crystal  space group  system  method  remark  result  lab value
monoclinic AgBi₃O₆  P2/m  -  MACE-MPA-0 (machine-learned potential)  -  frequency of the lowest Γ-point optical mode (negative values denote imaginary frequencies) 50.27 cm^-1  -
tetragonal Ir₅Pt  P4/mmm  -  DFT-PBEsol  -  DOS within ~0.2 eV of EF 1.002 states/eV per atom; Voigt–Reuss–Hill shear modulus 199.9 GPa; Hill-averaged Young's modulus 507.5 GPa; elastic stiffness constant C11 666.4 GPa; elastic stiffness constant C12 185.7 GPa; elastic stiffness constant C13 256.3 GPa  -
monoclinic SiZn  P2₁/m  -  r²SCAN+D3(BJ)  -  DOS within ~0.2 eV of EF 0.187 states/eV per atom  -
monoclinic CSi₅  P2/m  -  revM11  doubtful  calculated bandgap 0.87 eV  -
orthorhombic ordered KAuSe₁.₅S₀.₅  Amm2  -  hybrid DFT (HSE06)  -  calculated bandgap 1.74 eV  -
cubic NNi₄  Pm-3m  +1.2% (001) biaxial strain  CHGNet 0.3.0 (machine-learned potential)  -  frequency of the lowest Γ-point optical mode (negative values denote imaginary frequencies) -137.8 cm^-1  -
rhombohedral Ag₃KNa₂PSb  R3m  -  DFT-PBEsol  -  elastic stiffness constant C33 49.82 GPa; elastic stiffness constant C44 17.62 GPa; VRH Poisson's ratio 0.277; longitudinal sound speed in the polycrystalline material 3.331 km/s; aggregate shear-wave velocity VS 1.851 km/s; Debye temperature (elastic) 211.5 K  -
tetragonal Al₂CuPt  I4/mmm  -  PET-OMat-S (machine-learned potential)  doubtful: it relaxed to a cell whose proportions differ from the given one's by over 8%  frequency of the lowest Γ-point optical mode (negative values denote imaginary frequencies) 56.11 cm^-1  -
tetragonal Al₂GeSe  I-42d  +2% (001) biaxial strain  DFT (r2SCAN)  without LO-TO splitting  highest phonon wavenumber at q = 0 (without LO–TO splitting) 384 cm^-1  -
Nb2O5  C2/m  +3% uniaxial strain along [001], other dimensions held  HSE12s  -  calculated bandgap 4.25 eV  Nb2O5 (phase not stated): band gap = 3.4 eV (n-type)
CdP₂Si chalcopyrite  -  -  DFT (r2SCAN)  doubtful: two programs disagree under PBEsol  κL along the c axis at 300 K 13.01 W/mK  thermal conductivity = 13.6 W/(m K) (chalcopyrite, single crystal)
orthorhombic MoPd₂  Cmcm  -  optB88-vdW  -  DOS within ~0.2 eV of EF 0.586 states/eV per atom  -
tetragonal As₂AuIn₃Te₂  P-4m2  +4.5% shear deformation between [110] and [001]  DFT (r2SCAN)  without LO-TO splitting  highest phonon wavenumber at q = 0 (without LO–TO splitting) 209 cm^-1  -
monoclinic Ag₂As₂BrH₆I  Pm  -  AM05  doubtful  hole eff. mass (directional harmonic avg.) 1.170 m0  -
trigonal BIn₃N₃P  P3m1  -1% (11-20) biaxial strain  hybrid DFT (HSE06)  -  calculated lowest direct band-gap energy E_dir 0.188 eV; energy relative to the unstrained structure 2.967 meV/atom; mean biaxial stress (tension positive) -3.166 GPa  -
wurtzite InSb  -  -  hybrid DFT (HSE06)  -  calculated bandgap 0.30 eV  InSb (zinc blende, F-43m): band gap = 0.17 eV (300 K, FTIR transmittance)